Compound  Space group  Case  Theory  Average volume per atom [A^3/atom]  measured
TmFeAl  Amm2  -  DFT-PBE  17.5  -
Cd2SnGeO6  R3  -  PET-OMat-S (machine-learned potential)  11.9  -
HgCo5O6  P3m1  at 8 GPa  DFT-PBE  11.6  -
Zr2N2S  P63/mmc  at 1.5 GPa  DFT-PBEsol  14.1  Zr2N2S (P63/mmc) at ambient pressure: volume = 14.47 Å³/atom (diffraction)
TaFe2  P63/mmc  -  EAM (force field)  13.0  -
Al2CS  R3m  -2.4% biaxial strain in the (0001) plane  DFT-PBEsol  14.9  -
InScN2  P3m1  P3m1 order with 12% unlike pairs  DFT (LDA)  14.0  -
CoCuAl2  Cmme  -1.5% biaxial strain in the (001) plane  PET-OMAD-S (machine-learned potential)  11.8  -